Formula, Space group, Method, Volume [Å³/atom], expt.
orthorhombic AlIn2N3, Cmc2_1, PBE, 14.0, -
orthorhombic Nb2TaN3, Amm2, PET-MAD-S 1.6 (machine-learned potential), 10.9, -
tetragonal HfSrO3, I4/mcm, rSCAN, 13.5, -
δ′-NbN, P6_3/mmc, PBE, 10.7, volume 10.55 Å³/atom (diffraction)
BiSb3Se3Te3, Cm, PBE+D3(BJ), 29.3, -
monoclinic Ga3Al5In2N10, Pm, PBEsol, 9.5, -
Hf3ZrS5Se3, Pm, PBE+D3(BJ), 22.7, -
In2AlGaTe4, P3m1, PET-OMat-S+D3(BJ) (machine-learned potential), 32.4, -
hexagonal BiTeCl, P6_3mc, PBE+D3(BJ), 32.2, -
orthorhombic Ir2MoTaSi2, Pmc2_1, SevenNet-l3i5 (machine-learned potential), 14.7, -
alpha-WO3, P4/ncc, PET-OMat-S (machine-learned potential), 14.3, volume 13.74 Å³/atom (diffraction)
tetragonal NiPtGeSi, P4mm, PBEsol, 13.6, -
rhombohedral SnSb2Se2Te2, R3m, rev-vdW-DF2, 30.0, -
hexagonal Sn3Mn6YSiGe2, P-6m2, MACE-MPA-0 (machine-learned potential), 16.2, -
orthorhombic Al4Sb3Bi, Pmm2, r2SCAN, 30.2, -
monoclinic Co3MnB4, Pm, SevenNet-0 (machine-learned potential), 7.9, -